DFT results

[PBEsol] Ba2LuRuO6 [Fm-3m], started as Fm-3m: ΔE_f = -2.6 eV/atom
[SCAN] Si3Ge7 [I-4m2], +2.4% uniaxial strain along [100]: calculated VBM–CBM gap = 0.3 eV
[PBEsol] rock salt PbS: atomic volume = 26 Å³/atom [experiment: volume = 25.98 Å³/atom (200 K, diffraction)]
[MS1] ZrSn2S6 [No. 148] (remark: doubtful: it includes the strain energy of another functional's geometry): ΔE_f = -0.7 eV/atom